When rock-salt magnesium selenide (Fm-3m) is calculated with GGA-PBE, the mean electronic relative permittivity is 6.574, the long-wavelength refractive index (mean over directions) is 2.564 and the birefringence (extraordinary less ordinary index) is 0.000. In experiments on it, the electronic permittivity is 5.95 (rock-salt) and the refractive index is 2.44 (rock salt, at 589 nm).

When MgAl2O4 (magnesium aluminate) (R3m) (-1% equibiaxial strain in (0001)) is calculated with GGA-PBE (remark: without LO-TO splitting), the highest zone-center phonon is 766 cm⁻¹. When unstrained MgAl2O4 (cubic spinel, Fd-3m) is measured, the highest zone-centre phonon is 768 cm⁻¹ (single crystal, confocal Raman).

When SiGe3 (P3m1) is calculated with GFN1-xTB (tight binding), the volume is 24 Å³ per atom.

We ran r²SCAN on Fe2VO5 (Cmcm) and found that its largest spin moment on one atom is 4.090 μB.

When a 2D sheet of CuBr2 (copper(II) bromide) is calculated with PET-OMat-S (machine-learned potential), the lowest optical phonon at the zone centre (negative if imaginary) is 40.98 cm⁻¹.

We ran MS2 on KAuSeO6 (P312) (at 12 GPa) and found that its computed smallest direct gap is 2.044 eV.

We ran MACE-MPA-0 (machine-learned potential) on BaPbTi2O6 (Pm) and found that its volume is 13 Å³ per atom.

We ran SevenNet-0 (machine-learned potential) on InAlS3 (P63/mmc) and found that its volume is 21 Å³ per atom.